Within rMS-RPBEl, a (101) slab of CsHS (#87) (18.0 Å film) is found to have an ionization potential (IP) of 4.3 eV.
A (100) slab of AgCl (#136) (10.6 Å film) was studied in GGA-PBEsol, where its mean nearest-neighbor separation equals 2.500 Å, its film thickness t from the outermost nuclear positions equals 7.447 Å and its min. internuclear distance equals 2.481 Å.
Within r²SCAN, Mo3Te4 (#148) is found to have a cell length a of 10.40 Å and a c of 11.90 Å. When it is measured, a = 10.179, c = 11.674 Å (293 K, diffraction).
The Fe_Sn defect in cubic perovskite BaO3Sn (1 in 8) was studied in r²SCAN, where its total spin magnetic moment of the cell equals 4 μB and its max. atomic spin moment ms equals 3.520 μB.
Within r²SCAN, a (001) slab of BPd2 (#58) (7.8 Å film) is found to have a mean nearest-neighbor separation of 2.072 Å, a film thickness t from the outermost nuclear positions of 6.115 Å and a min. internuclear distance of 2.043 Å.
Within HISS, the (11-20) surface of Y2NiZnO6 (R-3) (10.9 Å film) is found to have a theoretical bandgap of 2.6 eV.
CaPt5Sb (#2) was studied in HSE, where its mean density of states in a window of roughly ±0.4 eV centred on EF equals 0.481 states/eV per atom.
Within r2SCAN+D3(BJ), the V_P[0] defect (next to 2 Ga and 2 In) in GaIn4P3Sb2 (#119) (30-atom cell, from the pure elements) (remark: doubtful: it includes the strain energy of another functional's geometry) is found to have a formation enthalpy of 3.0 eV.
Within GGA-PBEsol, Ga substituting for Cd in CdZn3O4 (I-42m) (1 in 4) is found to have a substitution energy of -1.6 eV.
Within r2SCAN+D3(BJ), the Se_Br defect in Br4K2Pt (#123) (1 in 16) (remark: doubtful: the result may have an error that comes from the set-up or the analysis) is found to have a max. atomic spin moment ms of 0.368 μB.
The In_Cu[0] defect in CoCuIn2 (#123) (32-atom cell, from the pure elements) was studied in r²SCAN, where its formation enthalpy equals 1.4 eV.
Within rVV10, the V_Se[0] defect (site 7 of 7) in Ga4In4Se7Te (#1) (32-atom cell) is found to have a theoretical HOMO-LUMO energy gap ΔEHL of 0.168 eV.
Ba2In (#62) was studied in vdW-DF-cx (remark: doubtful: it includes the strain energy of another functional's geometry), where its ΔEf equals -0.4 eV/atom.
A (110) slab of HfN5Ti2Zr2 (#107) (8.9 Å film) was studied in r²SCAN, where its mean density of states in a window of roughly ±0.2 eV centred on EF equals 0.411 states/eV per atom.
The V_Ni[0] defect in Cu2NiO4Sn (#10) (32-atom cell, from the pure elements) was studied in GGA-PBEsol, where its formation enthalpy equals 0.7 eV.
A (010) slab of CdO3Sn (#11) (6.5 Å film) was studied in HSEsol, where its theoretical minimum direct energy gap equals 2.556 eV. As measured, bulk CdO3Sn (Pnma) has a band gap of 3.0 eV (powder).
Co2MoRu10Ta3 (#139) was studied in r²SCAN, where its mean density of states in a window of roughly ±0.4 eV centred on EF equals 1.015 states/eV per atom and its mixing enthalpy with respect to P4/mmm Ta2Ru5Co and P4/mmm Mo2Ru5Co equals -2.938 meV/atom.
A (110) film of Ca2YZn3 (about 8 Å thick, with Mg for the outermost Ca) was studied in HSE, where its theoretical bandgap equals 0.0 eV.
Within HSE, a (10-11) slab of AgPd4 (#166) (4.8 Å film) is found to have a workfunction of 4.9 eV.
The V_S[0] defect (site 3 of 3) in S5Se3Sn3W (#8) (24-atom cell) was studied in r²SCAN, where its mean outward displacement of first-shell atoms from the defect site equals 0.038 Å and its largest displacement of a host atom equals 0.216 Å.
Within GGA-PBEsol, the Cl_Se defect (site 1 of 2) in BeSe2Zn (#33) (1 in 16) is found to have a substitution energy of 1.6 eV.
Within rVV10, Ir3V2Zn (#123) is found to have a theoretical bandgap of 0.0 eV.
Within PET-OMAD-S (machine-learned potential), a (100) slab of SbSiTi (#129) (10.8 Å film) is found to have a γ_surf of 1.5 J/m2.
Within HSE, the Pd_i[0] defect in Al2LaPd4Y (#187) (32-atom cell, from the pure elements) (remark: doubtful: it includes the strain energy of another functional's geometry) is found to have a formation enthalpy of -0.6 eV.
InLa2Pd3Si4 (#115) was studied in r2SCAN+SOC, where its mean density of states in a window of roughly ±0.4 eV centred on EF equals 0.315 states/eV per atom.
The Au_Ag defect in AgO2Sr (#123) (1 in 8) was studied in SG4, where its mean density of states in a window of roughly ±0.4 eV centred on EF equals 0.140 states/eV per atom.
A 2D slab of AsSbTe3 (#62) (1 layer) was studied in HSE06+D3, where its theoretical minimum direct energy gap equals 1.440 eV.
A (11-20) slab of CrNaSe2 (#160) (3.7 Å film) was studied in r2SCAN+SOC, where its γ_surf equals 0.5 J/m2.
Within r²SCAN, the (11-20) surface of Ru2Co2NiAl5 (R-3m) (4.1 Å film) (remark: doubtful) is found to have a workfunction of 4.7 eV.
Zr4C3P (R-3m) was studied in GGA-PBEsol, where its ΔEf equals -1.1 eV/atom.
A (110) slab of B19 PtTi (#51) (8.2 Å film) was studied in r2SCAN+SOC (remark: doubtful: it includes the strain energy of another functional's geometry), where its γ_surf equals 2.1 J/m2.
Within r²SCAN, the Hf_Zr defect in C2N3Ti3Zr2 (#12) (16.7% Hf) is found to have a mean density of states in a window of roughly ±0.4 eV centred on EF of 0.311 states/eV per atom.